Ge3N4 (space group P31c), +3.6% biaxial strain in the (11-20) plane, other dimensions held by GGA-PBEsol (remark: without LO-TO splitting) → top optical phonon 805 cm-1; vs lab value: unstrained Ge3N4 (Fd-3m): highest zone-centre phonon = 856 cm⁻¹ (powder, Raman spectroscopy)